{"compound": "zinc-blende gallium(III) arsenide", "space_group": "F-43m", "system": "-1% uniaxial strain along [001]", "expt.": "unstrained GaAs (F-43m): highest zone-centre phonon 269.1 cm⁻¹ (polycrystal, 295 K, micro-Raman)", "method": "MACE-MPA-0 (machine-learned potential)", "remark": "without LO-TO splitting", "highest-frequency Γ mode without LO–TO splitting [cm-1]": 249}
{"compound": "Mn2PI", "space_group": "R-3m", "method": "PET-OMat-S (machine-learned potential)", "remark": "without LO-TO splitting", "highest-frequency Γ mode without LO–TO splitting [cm-1]": 384}
{"compound": "HfSiO4", "space_group": "F-43m", "system": "-1.2% uniaxial strain along [111]", "expt.": "unstrained HfSiO4 (I41/amd): highest zone-centre phonon 1018 cm⁻¹ (Raman spectroscopy)", "method": "PBEsol", "remark": "without LO-TO splitting", "highest-frequency Γ mode without LO–TO splitting [cm-1]": 1076}
{"compound": "Sr2SnTiO6", "space_group": "Fm-3m", "method": "PBEsol", "remark": "without LO-TO splitting", "highest-frequency Γ mode without LO–TO splitting [cm-1]": 823}
{"compound": "t-tellurium", "expt.": "highest zone-centre phonon 140 cm⁻¹ (trigonal, 300 K, Raman scattering)", "method": "PBEsol", "remark": "without LO-TO splitting", "highest-frequency Γ mode without LO–TO splitting [cm-1]": 126}
{"compound": "InGaAlAs3", "space_group": "Imm2", "method": "PET-OMAD-S (machine-learned potential)", "remark": "without LO-TO splitting", "highest-frequency Γ mode without LO–TO splitting [cm-1]": 352}
{"compound": "GaAlSeO6", "space_group": "P-421m", "method": "PET-MAD-S 1.6 (machine-learned potential)", "remark": "without LO-TO splitting", "highest-frequency Γ mode without LO–TO splitting [cm-1]": 833}
{"compound": "TiO2", "space_group": "Fd-3m", "system": "at 1.5 GPa", "expt.": "TiO2 (rutile, P42/mnm) at ambient pressure: highest zone-centre phonon 826 cm⁻¹ (B2g, highest Raman-active mode)", "method": "PBE", "remark": "without LO-TO splitting", "highest-frequency Γ mode without LO–TO splitting [cm-1]": 993}
{"compound": "InGaAsSb", "space_group": "R3m", "method": "PW91", "remark": "without LO-TO splitting", "highest-frequency Γ mode without LO–TO splitting [cm-1]": 230}
{"compound": "4H-gold", "method": "vdW-DF2", "remark": "without LO-TO splitting", "highest-frequency Γ mode without LO–TO splitting [cm-1]": 117}
{"compound": "Co2GaAl", "space_group": "P4/mmm", "method": "optB88-vdW", "remark": "without LO-TO splitting", "highest-frequency Γ mode without LO–TO splitting [cm-1]": 342}
{"compound": "Mg2CdZn3Se6", "space_group": "P3m1", "method": "MACE-MPA-0 (machine-learned potential)", "remark": "without LO-TO splitting", "highest-frequency Γ mode without LO–TO splitting [cm-1]": 294}
{"compound": "RbLaTi2S6", "space_group": "P4/mmm", "method": "SevenNet-l3i5 (machine-learned potential)", "remark": "without LO-TO splitting", "highest-frequency Γ mode without LO–TO splitting [cm-1]": 419}
{"compound": "Hf2SnPtS8", "space_group": "P2/m", "method": "PBE+D3(BJ)", "remark": "without LO-TO splitting", "highest-frequency Γ mode without LO–TO splitting [cm-1]": 335}
{"compound": "Ge4TeSe3", "space_group": "R3m", "system": "at 8 GPa", "method": "PBEsol", "remark": "without LO-TO splitting", "highest-frequency Γ mode without LO–TO splitting [cm-1]": 186}
{"compound": "SnSe2", "system": "sheet, +2.4% uniaxial strain in its plane, at right angles to a shortest lattice vector, other dimensions held", "method": "PBE", "remark": "without LO-TO splitting", "highest-frequency Γ mode without LO–TO splitting [cm-1]": 244}
{"compound": "GaB3P4", "space_group": "P-43m", "method": "PBEsol", "remark": "without LO-TO splitting", "highest-frequency Γ mode without LO–TO splitting [cm-1]": 710}
{"compound": "GaAl2PAs2", "space_group": "P3m1", "system": "at 2 GPa", "method": "PBEsol", "remark": "without LO-TO splitting", "highest-frequency Γ mode without LO–TO splitting [cm-1]": 433}
{"compound": "MnZn", "space_group": "Pm-3m", "method": "PBE", "remark": "not the ground state; without LO-TO splitting", "highest-frequency Γ mode without LO–TO splitting [cm-1]": 238}
{"compound": "HgZn3S4", "space_group": "P-4m2", "system": "-2.4% biaxial strain in the (001) plane", "method": "Stillinger-Weber (force field)", "remark": "without LO-TO splitting", "highest-frequency Γ mode without LO–TO splitting [cm-1]": 469}
{"compound": "Ba3P", "space_group": "P63/mcm", "method": "MACE-MPA-0 (machine-learned potential)", "remark": "without LO-TO splitting", "highest-frequency Γ mode without LO–TO splitting [cm-1]": 234}
{"compound": "ScAgSn2O6", "space_group": "I-42m", "method": "PET-OMat-S (machine-learned potential)", "remark": "without LO-TO splitting", "highest-frequency Γ mode without LO–TO splitting [cm-1]": 732}
{"compound": "GeSiO4", "space_group": "Cmmm", "system": "+1.5% biaxial strain in the (001) plane, other dimensions held", "method": "PET-OMat-S (machine-learned potential)", "remark": "without LO-TO splitting", "highest-frequency Γ mode without LO–TO splitting [cm-1]": 805}
{"compound": "PbSi3C4", "space_group": "P3m1", "system": "+0.75% uniaxial strain along [11-20]", "method": "MACE-MPA-0 (machine-learned potential)", "remark": "without LO-TO splitting", "highest-frequency Γ mode without LO–TO splitting [cm-1]": 783}
{"compound": "InSbS3", "space_group": "R3m", "method": "LDA", "remark": "without LO-TO splitting", "highest-frequency Γ mode without LO–TO splitting [cm-1]": 292}
{"compound": "Ta2N", "space_group": "P-3m1", "method": "PET-OMat-S (machine-learned potential)", "remark": "without LO-TO splitting", "highest-frequency Γ mode without LO–TO splitting [cm-1]": 547}
{"compound": "PdPt3", "space_group": "Pmmm", "method": "EAM (force field)", "remark": "without LO-TO splitting", "highest-frequency Γ mode without LO–TO splitting [cm-1]": 183}
{"compound": "ZrBeSi", "space_group": "P63/mmc", "method": "PBEsol", "remark": "without LO-TO splitting", "highest-frequency Γ mode without LO–TO splitting [cm-1]": 676}
{"compound": "TiMo3Te8", "space_group": "P-6m2", "method": "optB88-vdW", "remark": "without LO-TO splitting", "highest-frequency Γ mode without LO–TO splitting [cm-1]": 271}
{"compound": "NbCo2", "space_group": "Fd-3m", "system": "on the lattice of MoCo2", "method": "PBEsol", "remark": "without LO-TO splitting", "highest-frequency Γ mode without LO–TO splitting [cm-1]": 409}
{"compound": "MoSTe", "space_group": "R3m", "method": "optB88-vdW", "remark": "without LO-TO splitting", "highest-frequency Γ mode without LO–TO splitting [cm-1]": 394}
{"compound": "B1 niobium(IV) carbide", "expt.": "zone-centre TO phonon 17 THz (zone-centre optical mode, TO and LO not distinguished)", "method": "PBE", "remark": "without LO-TO splitting", "highest-frequency Γ mode without LO–TO splitting [cm-1]": 522}